cubic Nb2Ru6B [#225] / r²SCAN / atomic volume 13.7 Å3/atom
tetragonal Ba2FeO3Br [#129] / r2SCAN+U+rVV10 / atomic volume 18.6 Å3/atom
monoclinic BaS2 (barium disulfide) [#15] / r2SCAN+rVV10 / atomic volume 29.2 Å3/atom; vs experiment: volume 29.04 Å³/atom (diffraction)
triclinic Li3ZnNb4O12 [#1] / r²SCAN / atomic volume 10.8 Å3/atom
Fe13Ge2 [P-1] / r²SCAN / atomic volume 11.9 Å3/atom
Sr5Cr5O14 [Cm] / r²SCAN / atomic volume 12.5 Å3/atom
Ca2AuIn [P4/mmm] / r²SCAN / atomic volume 25.9 Å3/atom
trigonal Cu2Ga3 [#164] / r²SCAN / atomic volume 14.9 Å3/atom
Sr7In3N2 [Cmmm] / PBEsol / atomic volume 29.0 Å3/atom
rhombohedral Hf2AsTe2 [#166] / PBEsol / atomic volume 24.8 Å3/atom
CaGaN [P4/nmm] / r²SCAN / atomic volume 15.8 Å3/atom; vs experiment: volume 16.05 Å³/atom (diffraction)
Cu2Sb-type dimanganese antimonide / r²SCAN / atomic volume 18.9 Å3/atom; vs experiment: volume 18.17 Å³/atom (diffraction)
rhombohedral Cu4BiP10 [#160] / r²SCAN / atomic volume 18.4 Å3/atom
monoclinic MgB2O4 (magnesium metaborate) [#14] / r²SCAN / atomic volume 7.9 Å3/atom
Ca2Ga [C2/m] / optB86b-vdW / atomic volume 31.7 Å3/atom
rhombohedral LiSb2Te4 [#166] / r2SCAN+rVV10 / atomic volume 29.8 Å3/atom